With r²SCAN, we obtain for AgSbSe2 (space group R-3m) a stiffness matrix element C44 of 19.08 GPa, a ν_VRH of 0.349, a polycrystalline longitudinal sound velocity of 3.717 km/s, a shear sound speed (polycrystalline) of 1.789 km/s and a θD from elastic constants of 208.2 K. Experimentally, AgSbSe2 (Fm-3m) has a Debye temperature of 175 K.
Calculations on TaMnSe5 (space group P21/m) with HSE06 (remark: not the ground state) yield a magnetic moment per atom of 0.56 Bohr magnetons per atom.
With SG4, we obtain for Cs2LiRhF6 (space group Fm-3m) a formation enthalpy of -2.29 eV per atom.
With r²SCAN, we obtain for ZrAlMoN3 (space group I4mm) a DOS within ~0.2 eV of EF of 0.440 states/eV per atom.
Calculations on Mg3La3Pt2Pd (space group P-62m) with HSEsol yield a computed electronic band gap of 0.00 eV.
With r²SCAN, we obtain for In3AsS3 (space group Cm) (-2.25% biaxial strain in the (010) plane, other dimensions held) a strain energy Es of 6.981 meV atom⁻¹ and an average in-plane stress (tensile positive) of -1.779 GPa.
With HSE06, we obtain for Ni4Pd3 (space group I4/mmm) a DOS within ~0.2 eV of EF of 0.386 states/eV per atom, a spin polarisation of the electronic states near the Fermi level of -43.10 % and a max. atomic spin moment ms of 1.051 Bohr magnetons.
With PBEsol, we obtain for CuSn2Sb3 (space group Cm) (+1% isotropic strain within the (001) plane) a V/N of 31.4 Å^3/atom.
With MACE-MPA-0 (machine-learned potential), we obtain for CrCo7 (space group P4/mmm) (-3% isotropic strain within the (001) plane) a strain energy Es of 21.78 meV atom⁻¹ and an average in-plane stress (tensile positive) of -11.76 GPa.
Calculations on Sn2SiGe3Se12 (space group P1) with r²SCAN yield a formation enthalpy of -0.33 eV per atom.
With PBEsol, we obtain for Mg2GeSe4 (space group Fd-3m) (+1.5% isotropic strain within the (001) plane) a V/N of 23.1 Å^3/atom.
Calculations on Cu2RhCo4Ni (space group P4/mmm) with PBEsol (remark: without LO-TO splitting) yield a highest phonon wavenumber at q = 0 (without LO–TO splitting) of 282 1/cm.
With PBEsol, we obtain for BeHgZn3Te5 (space group Imm2) a shear sound speed (polycrystalline) of 1.942 km/s and a θD from elastic constants of 212.7 K.
Calculations on Fe2AsBr (space group R3m) with MACE-MPA-0 (machine-learned potential) (remark: not the ground state; doubtful: it relaxed to a cell whose proportions differ from the given one's by over 8%) yield a formation enthalpy of 0.22 eV per atom.
Calculations on V2PdAgS4 (space group P312) with r²SCAN yield a V/N of 16.5 Å^3/atom.
Calculations on Ag3CuBr8 (space group R-3m) (4 GPa) with OFR2 yield a DOS within ~0.4 eV of EF of 0.759 states/eV per atom.
Calculations on HfPtO4 (space group Cmmm) with HSE06 yield a computed electronic band gap of 2.22 eV.
Calculations on Ta2Pt (space group I4/mmm) with PBEsol yield a formation enthalpy of -0.43 eV per atom.
With LDA, we obtain for VTeSe (space group P-3m1) (with the lattice vectors of SnTeSe) a DOS within ~0.4 eV of EF of 1.161 states/eV per atom, a spin polarisation of the electronic states near the Fermi level of 68.17 % and a max. atomic spin moment ms of 1.761 Bohr magnetons.
With HSE06+D3(BJ), we obtain for V2Sn3S10 (space group C2/m) (remark: doubtful: it includes the strain energy of another functional's geometry) a formation enthalpy of -0.65 eV per atom.
Calculations on ZnTe (space group F-43m) with PBEsol yield a V/N of 27.9 Å^3/atom. In the lab, it shows a volume of 28.22 Å³/atom (diffraction).
With WC, we obtain for Sc6TeSSe (space group Cm) (remark: doubtful: it includes the strain energy of another functional's geometry) a formation enthalpy of -1.08 eV per atom.
With r²SCAN, we obtain for cubic AlN (space group F-43m) a V/N of 10.4 Å^3/atom. In the lab, AlN (P63mc) shows a volume of 10.43 Å³/atom (diffraction).
With r²SCAN, we obtain for KNCO (space group R3m) a static dielectric constant κ of 3.8.